Computed values

Compound; Symmetry; Case; Method; Remark; Result; experiment
MoNb2Al9; Fmmm; -; PBEsol; -; Debye temperature from elastic wave velocities 605.8 K; -
scheelite-type ScVO4; I41/a; -; PET-MAD-S 1.6 (machine-learned potential); without LO-TO splitting; ω_max(Γ) 814 cm^-1; highest zone-centre phonon = 826.1 cm⁻¹ (powder, Raman)
SrSnSSe; Pmm2; -; PBEsol; doubtful: the gap is so narrow that the bands may be inverted; direction-averaged hole mass mh (harmonic mean) 0.079 mₑ; -
LiIn3Sb2Te2; P-4m2; -; r2SCAN; -; effective mass of electrons 0.07 mₑ; -
FeB4; Immm; -; r2SCAN; -; E_f -0.07 eV atom⁻¹; -
Au2CuSiTe4; I-4; -; r²SCAN+D3(BJ)-ATM+SOC; -; calculated bandgap 0.00 eV; -
RbBeBr2Cl; Cmc21; -; r2SCAN; -; volume per atom 30.6 A^3/atom; -
ZrTi2CuGa2; I4/mmm; -; HISS; -; average DOS within approximately ±0.4 eV of the Fermi level 0.520 states/eV per atom; -
RuGe; P6/mmm; -; PBEsol; without LO-TO splitting; ω_max(Γ) 308 cm^-1; -
YAl2CNO; R-3m; -; LDA; -; E_f -1.78 eV atom⁻¹; -
W2RuPt; Pmmm; -; r2SCAN; -; volume per atom 15.0 A^3/atom; -
cubic InN; -; -; rSCAN; -; volume per atom 15.6 A^3/atom; InN (P63mc): volume = 15.39 Å³/atom (diffraction)
SrPdSi3; I4mm; -; r²SCAN+SOC; -; volume per atom 18.6 A^3/atom; -
NiAuIn; F-43m; -; PBEsol; -; "average DOS within approximately ±0.2 eV of the Fermi level 0.547 states/eV per atom; mean carrier speed at the Fermi energy 7.373 10⁵ m/s; Drude plasma energy ħω_p averaged over directions 6.970 eV; product of resistivity and electron mean free path, averaged over directions 7.972 10⁻¹⁶ Ω m²"; -
Mg2PbZnSe4; I-42m; -; r2SCAN; without LO-TO splitting; ω_max(Γ) 269 cm^-1; -
Hf2MnRh; P4/mmm; -; PBEsol; -; compression modulus 194 GPa; -
MgPtCuGa; F-43m; -; r2SCAN; -; "unit-cell edge length a 6.141 Å; mass density 10.12 g/cc; average distance from each atom to its closest neighbor 2.659 Å"; -
Mg2Sc6BO; Fm-3m; -; PBEsol; without LO-TO splitting; ω_max(Γ) 485 cm^-1; -
3R-MoTe2; R3m; -; HSE06; -; calculated bandgap 1.25 eV; MoTe2 (2H (alpha), P63/mmc): band gap = 0.96 eV (77 K, scanning tunneling spectroscopy)
ScAgZnAl; F-43m; -; TM; -; volume per atom 16.7 A^3/atom; -
NbTiS3Te; P3m1; -; r²SCAN+D3(BJ); -; compression modulus 45 GPa; -
Ge3Si; P-4m2; +3% strain applied along the [001] axis; GFN1-xTB (tight binding); -; volume per atom 24.0 A^3/atom; -
In4GeS3; I4/mmm; -; HSE06; without LO-TO splitting; ω_max(Γ) 215 cm^-1; -
ZrTi2Se6; P-3m1; -1.2% uniaxial strain along [1-100]; mBEEF; -; average DOS within approximately ±0.2 eV of the Fermi level 0.127 states/eV per atom; -